First-principles data

Calculations on a Bi-on-Hf substitution (next to 3 N) in monoclinic Hf$_{3}$Zr$_{3}$CN$_{3}$ in Cm (1 in every 9 substituted) with MS-B86bl yield a density of states within about 0.4 eV of the Fermi level of 0.417 states/eV per atom. With optB88-vdW, we obtain for a Si-on-Ti substitution in antiperovskite Ti$_{3}$InN (1 in every 24 substituted) (remark: doubtful) a net spin moment of the cell of 0.007 μB. With PET-OMat-S (machine-learned potential), we obtain for tetragonal Ta-Rh-In compound Ta$_{2}$Rh$_{2}$In in I4/mmm an energy of formation of -0.4 eV/atom. Calculations on P substituting for Sb (8-fold site) in CaZn2Sb2 in Amm2 (1 in 12) with r²SCAN+SOC (remark: doubtful: it includes the strain energy of another functional's geometry) yield a substitution energy of -0.2 eV. With WC, we obtain for a (101)-oriented surface of tetragonal Nb-Rh compound NbRh in P4/mmm (slab thickness = 4.6 Å) (remark: doubtful: it includes the strain energy of another functional's geometry) a surface energy of 2.3 J/m2. Calculations on a (110)-oriented film of Ti-W-Rh compound Ti$_{2}$WRh (thickness of about 9 Å, with substitution of the outermost Ti by Cr) with HSE06 yield a net moment of 0.6 μB/atom. Calculations on a Re-on-Ge substitution in orthorhombic Ge$_{2}$N$_{2}$O in Cmc2$_{1}$ (8.33% Re doping) with B3LYP yield a calculated widest gap near the Fermi level of 2.151 eV, a calculated gap between filled and empty levels of 2.069 eV, a net spin moment of the cell of 1 μB and a largest spin moment on one atom of 0.445 μB. With HSE06, we obtain for the (11-20) surface of CrV2MoN4 in P3m1 (4.1 Å film) (remark: doubtful: it includes the strain energy of another functional's geometry) a surface energy of 2.9 J/m2. Calculations on a (10$\bar{1}$1)-oriented surface of trigonal SrAg$_{2}$Te$_{2}$ (strontium silver telluride) in P$\bar{3}$m1 (slab thickness = 3.5 Å) with HSE06 yield an ionization energy of 4.6 eV. With HSE06, we obtain for a (100)-oriented surface of orthorhombic Ag$_{2}$SnTe$_{3}$ (silver tin telluride) in Cmc2$_{1}$ (slab thickness = 20.2 Å) a surface energy of 0.1 J/m2. Calculations on orthorhombic BaTiO$_{3}$ (barium titanium oxide) in C222$_{1}$ with optB88-vdW (remark: doubtful: it includes the strain energy of another functional's geometry) yield an energy of formation of -3.6 eV/atom. Experimentally, BaTiO3 (P4mm) has a formation enthalpy of -1660 kJ/mol (298 K, Barin's thermochemical tables). With r2SCAN, we obtain for a neutral Al vacancy defect (next to 8 Ru) in orthorhombic Ru-Co-Al compound Ru$_{7}$CoAl$_{8}$ in Cmmm (cell size N$_{atoms}$ = 32) a density of states within about 0.4 eV of the Fermi level of 0.809 states/eV per atom. Calculations on a neutral Si vacancy (site 7 of 14) in SnGeSi14 in R3m (48-atom cell, from the pure elements) with LDA (remark: doubtful: it includes the strain energy of another functional's geometry) yield a defect formation energy of 3.7 eV. With PBEsol, we obtain for Pt10In5Ga in P2/m a density of states within about 0.4 eV of the Fermi level of 0.323 states/eV per atom, a shear modulus (Hill average) of 44.90 GPa, a Young's modulus (Hill average) of 125.0 GPa, a highest zone-centre vibration of the computed cell of 205.6 cm⁻¹, an energy of mixing from Pt5Ga3 and Pt5In3 in the Pbam structure of 0.202 meV/atom and a Poisson's ratio (Hill average) of 0.392. Calculations on triclinic Sn$_{2}$Si$_{4}$C$_{3}$Ge$_{3}$ in P1 with LDA yield a density of states within about 0.4 eV of the Fermi level of 0.184 states/eV per atom. With PBEsol, we obtain for neutral antisite Al on the Ni sublattice in orthorhombic Pt-Ni-Cu-Al compound Pt$_{3}$Ni$_{2}$CuAl$_{6}$ in Cmmm (24-atom supercell, referenced to the pure elements) a defect formation energy of 1.4 eV. With HSE06, we obtain for a (010)-oriented surface of monoclinic Cu-Ni-Sn compound Cu$_{2}$Ni$_{3}$Sn$_{2}$ in Cm (slab thickness = 5.8 Å) a calculated band gap of 0.0 eV. With PBEsol+DMFT, we obtain for hexagonal La-Co-Bi compound La$_{3}$Co$_{3}$Bi in P6$_{3}$/m a largest lasting moment of a d shell in the paramagnet of 0.610 μB, a largest instantaneous moment of a d shell of 1.549 μB and a mass enhancement of the quasiparticles of 1.847. With PBEsol, we obtain for the (100) surface of IrPd2Zn5 in I4/mmm (3.9 Å film) a work function of 4.3 eV. With r²SCAN+rVV10, we obtain for tetragonal Ni-Cu compound Ni$_{3}$Cu in P4/mmm a net moment of 0.5 μB/atom. Calculations on neutral antisite As on the Cu sublattice in tetragonal CuIn$_{3}$As$_{2}$Se$_{2}$ in P$\bar{4}$m2 (32-atom supercell, referenced to the pure elements) with SG4 yield a defect formation energy of 2.5 eV. With optB86b-vdW, we obtain for a (11$\bar{2}$0)-oriented surface of rhombohedral KIrS$_{2}$ (potassium iridium sulfide) in R$\bar{3}$m (slab thickness = 7.4 Å) an ionization energy of 3.8 eV. Calculations on an atomically thin sheet of monoclinic N$_{2}$S$_{3}$Cl$_{2}$ in P2$_{1}$ (2-layer slab) with rVV10 (remark: doubtful) yield an electron affinity of 4.9 eV. With PET-OMAD-S (machine-learned potential), we obtain for Mg2PdSn2 in I41/amd a volume of 21 Å³/atom.